Computed values

Crystal & Symmetry & Method & Average volume per atom [Å³ per atom] & expt. \\
\hline
rock-salt ZrN & Fm-3m & PET-OMAD-S (machine-learned potential) & 12 & volume 11.99 Å³/atom (diffraction) \\